Calculated properties

Compound	Symmetry	Case	Method	Result	experiment
MgHg2Se2S	No. 36	-	r2SCAN+rVV10	formation enthalpy -0.65 eV/atom	-
MgZn3Te4	P-43m	-	HSE06	calculated band gap 2.31 eV	MgZn3Te4 (alloy, F-43m): band gap 2.4 eV (UV-vis-NIR transmittance)
BaMg4Si2	No. 136	-	r2SCAN	average volume per atom 23.8 Å^3/atom	-
V4InGaC2	No. 187	-	r2SCAN	theoretical density 6.84 g/cc; ΔE vs. competing phases 6 meV per atom; cohesive energy per atom 5.40 eV/atom; Fermi-level density of states 0.61 per eV per atom	-
Pb15NiS48	No. 1	(101) face, treated as non-magnetic	r2SCAN+rVV10	surface energy σ 0.25 J/m2	-
arsenopyrite-type RuSbTe	-	-	r2SCAN+rVV10	K0 123 GPa	-
CuSn4S8	F-43m	(111) surface	RPBE	DFT (RPBE) adsorption energy for H* 0.12 eV	-
Ho8Cr7TeO32	No. 23	-	r2SCAN+U	average volume per atom 13.2 Å^3/atom	-